Simulation summary

Q: What does r²SCAN give for InTa3C2 (space group P63/mmc)?
A: The volumetric mass density is 13.51 g cm⁻³, the E_coh is 7.48 eV/atom and the total DOS at the Fermi energy is 0.107 per eV per atom.

Task: estimate the r²SCAN result for Os7Er4Ge6 (space group Im-3m).
Answer: modulus of rigidity (G) 96 GPa and modulus of elasticity 247 GPa

Q: What does r²SCAN give for Co2FeSi (space group Fm-3m)?
A: The formation enthalpy is -0.42 eV/atom.
When it is measured, the formation enthalpy is -154 kJ/mol (powder, 298 K, high-temperature direct synthesis calorimetry).

Task: estimate the SCAN result for Nb3Na2O6 (space group P63/mcm).
Answer: net spin moment 0.00 μB/atom

Task: estimate the r²SCAN result for CuMo7Ti2Ge5C6 (space group P31m).
Answer: mean atomic volume 13.1 A^3/atom

Task: estimate the r²SCAN result for NaLi3Mg4Sb4O16 (space group C2).
Answer: modulus of rigidity (G) 59 GPa and modulus of elasticity 150 GPa

Q: What does r2SCAN+rVV10 give for GdMg3BeB7F32 (space group P1) (remark: the magnetic order is undecided)?
A: The net spin moment is 0.16 μB/atom.

Task: estimate the r2SCAN+rVV10 result for the (001) surface of Cs7AsTe2 (space group P21/m).
Answer: VBM depth below vacuum (semi-local functional) 1.32 eV and electron affinity χ from a semilocal functional 0.72 eV